First-principles data

Calculations on Cu2NiSiO4 in P2/m (+1.6% uniaxial strain along [001]) with GGA-PBEsol yield an atomic volume of 9.9 Å3/atom. Experiment gives unstrained NbRu2Al (Fm-3m) a volume of 14.43 Å³/atom (diffraction). Calculations on NbRu2Al in Fm-3m (+1.5% uniaxial strain along [111]) with AM05 yield an atomic volume of 14.5 Å3/atom. Calculations on Ru2Al2Ge in P-3m1 with BEEF-vdW yield an atomic volume of 15.8 Å3/atom. Calculations on Rh7Pt in Fm-3m with BEEF-vdW yield an atomic volume of 14.5 Å3/atom. Calculations on K2RbScI6 in R3 with r2SCAN meta-GGA yield an atomic volume of 47.3 Å3/atom. Calculations on IrCu2Al in P2/m with r2SCAN+SOC yield an atomic volume of 12.8 Å3/atom. Calculations on ordered In0.25Al0.75Sb in R3m with HSE06 hybrid DFT yield an atomic volume of 30.7 Å3/atom. With PET-MAD-S 1.6 (machine-learned potential), we obtain for Cs2AuCl in R3m an atomic volume of 44.2 Å3/atom. With PET-MAD-S 1.6 (machine-learned potential), we obtain for Y2O2Se in P-3m1 an atomic volume of 17.3 Å3/atom. With PET-MAD-S 1.6 (machine-learned potential), we obtain for Ba2Cd3Ge in R-3m an atomic volume of 28.4 Å3/atom. As measured, unstrained TaSe2 (P63/mmc) has a volume of 21.67 Å³/atom (diffraction). With r2SCAN+D3(BJ), we obtain for TaSe2 in P-6m2 (-2% biaxial strain in the (0001) plane) an atomic volume of 21.3 Å3/atom. With r2SCAN meta-GGA, we obtain for In2PbBr6 in R3 an atomic volume of 34.1 Å3/atom. With r2SCAN meta-GGA, we obtain for Ca2Zn3S4Se in I-4m2 an atomic volume of 24.2 Å3/atom. Calculations on Ta3InB in Pm-3m with PET-MAD-S 1.6 (machine-learned potential) yield an atomic volume of 16.6 Å3/atom. Calculations on BaAuSn in P6_3/mmc (+1.5% biaxial strain in the (11-20) plane) with PET-MAD-S 1.6 (machine-learned potential) yield an atomic volume of 32.3 Å3/atom. Calculations on ZnSiAs2 in R3m (-1% biaxial strain in the (11-20) plane) with PET-MAD-S 1.6 (machine-learned potential) yield an atomic volume of 21.5 Å3/atom. With GGA-PBEsol, we obtain for MgCd3SSe3 in R3m (+1% biaxial strain in the (0001) plane) an atomic volume of 27.0 Å3/atom. Calculations on NaMnSe2 in I-4m2 with PET-OMat-S (machine-learned potential) yield an atomic volume of 23.7 Å3/atom. In experiments on SiS2 (I-42d), the volume is 21.34 Å³/atom (diffraction). Calculations on HP3-SiS2 with DFT-LDA yield an atomic volume of 20.5 Å3/atom. Calculations on CdScAu2Si2 in P-6m2 with OFR2 yield an atomic volume of 17.8 Å3/atom. Calculations on AgCuGa2Te3S in Cm (-1.5% biaxial strain in the (001) plane) with GGA-PBEsol yield an atomic volume of 25.5 Å3/atom. Calculations on InGaSSe2 in Cc with r2SCAN meta-GGA yield an atomic volume of 30.7 Å3/atom. Calculations on AuCu5Al2 in I4/mmm with r2SCAN meta-GGA yield an atomic volume of 13.0 Å3/atom. Calculations on Ti2Sn2Te3SSe4 in P1 with MACE-MPA-0 (machine-learned potential) yield an atomic volume of 34.0 Å3/atom. Calculations on HfAuAl in F-43m (+0.5% biaxial strain in the (001) plane) with PET-OMAD-S (machine-learned potential) yield an atomic volume of 20.2 Å3/atom. With SevenNet-0 (machine-learned potential), we obtain for Cd3BeN2O in P4/mmm an atomic volume of 13.1 Å3/atom. Calculations on Au4Ni3 in I4/mmm with r2SCAN meta-GGA yield an atomic volume of 14.5 Å3/atom. Calculations on MnPt4 in I4/m with HSE06 hybrid DFT (remark: not the ground state) yield an atomic volume of 15.2 Å3/atom. Calculations on Hf2NiSn3 in R-3m with rMS-RPBEl yield an atomic volume of 19.8 Å3/atom. With r2SCAN+rVV10, we obtain for berndtite (SnS2) in P-3m1 an atomic volume of 23.0 Å3/atom. Calculations on La3GeS2 in Immm with HSE06 hybrid DFT yield an atomic volume of 27.2 Å3/atom. Measurements on unstrained Ti (P63/mmc) find a volume of 17.66 Å³/atom (diffraction). With r2SCAN meta-GGA, we obtain for omega-phase Ti (+1.2% uniaxial strain along [1-100]) an atomic volume of 17.1 Å3/atom.